C12H10N2 (Pc): theory against experiment

Volume: calculated: r2SCAN+rVV10 9.51 Å³/atom | measured: 10.05 Å³/atom (223 K, diffraction)